Calculated properties

We ran TM on MgLa2 [Cmcm] and found that its electronic density of states near the Fermi level (within about 0.2 eV) is 1.146 states/eV per atom. We ran r2SCAN+SOC on Mg6Tl2N [Fm-3m] and found that its electronic density of states near the Fermi level (within about 0.2 eV) is 0.405 states/eV per atom. We ran HISS+SOC on Sc2CF2 [P-3m1] and found that its calculated band gap is 2.31 eV. We ran PET-OMat-S (machine-learned potential) on LaCoO3 [Imma] and found that its lowest optical phonon frequency at Γ (imaginary shown as negative) is 71.90 cm-1. When ScInW2N6 [Pm] (ε_biax = -3% in the (100) plane) is calculated with DFT (r2SCAN), the lowest optical phonon frequency at Γ (imaginary shown as negative) is 60.51 cm-1. We ran DFT (r2SCAN) on ScHf3Ti2 [P-62m] and found that its e-ph resistivity at 300 K (I ∥ ab) is 43.27 uOhm cm, its phonon-limited resistivity along the c axis at 300 K is 56.21 uOhm cm, its λe-ph is 0.350 and its 300 K electron mean free path is 4.215 nm. We ran r2SCAN+D3(BJ)-ATM on Rb2KTeH [P4/mmm] (+2% uniaxial strain along [100]) and found that its lowest optical phonon frequency at Γ (imaginary shown as negative) is 39.56 cm-1, its direction-averaged optical dielectric constant is 3.582 and its static refractive index n(0) averaged over directions is 1.893. When CaScSe2 [P4/mmm] is calculated with MACE-MPA-0 (machine-learned potential), the E_form is -1.74 eV per atom. When Mg2LaPt2 [I4/mmm] is calculated with DFT (r2SCAN), the bulk resistivity × MFP, c direction is 11.90 10⁻¹⁶ Ω m². We ran SevenNet-0 (machine-learned potential) on Ir5Ni [P4/mmm] (ε_biax = +1% in the (110) plane) and found that its strain energy Es is 1.748 meV/atom and its mean biaxial stress (tension positive) is 1.971 GPa. When Cu2PS4 [I-42m] is calculated with MGGAC, the electronic density of states near the Fermi level (within about 0.2 eV) is 0.981 states/eV per atom. When V2ReCuAs2 [Imma] is calculated with DFT (r2SCAN), the D_calc is 9.557 g/cm^3, the mean nearest-neighbor separation is 2.545 angstrom, the lattice constant a is 5.295 angstrom, the b-axis lattice constant is 5.324 angstrom, the length of lattice vector c is 12.36 angstrom and the average distance between Cu and its 9 nearest neighbours is 2.648 angstrom. We ran PET-MAD-S 1.6 (machine-learned potential) on YScAg3 [Cmcm] and found that its E_form is -0.28 eV per atom. Measurements on Mn2CoSn (F-43m) find a saturation moment per atom of 0.745 μB (polycrystal, 5 K, SQUID). We ran DFT (PBEsol) on Mn2CoSn [F-43m] (remark: doubtful) and found that its magnetization M is 0.75 μB/atom. We ran hybrid DFT (HSE06) on Zr6PtPd [Pm-3] and found that its electronic density of states near the Fermi level (within about 0.2 eV) is 0.761 states/eV per atom. We ran MACE-MPA-0 (machine-learned potential) on NiCu3In2 [P-3m1] (+2.4% equibiaxial strain in (10-10), other strain components zero) and found that its lowest optical phonon frequency at Γ (imaginary shown as negative) is 54.83 cm-1.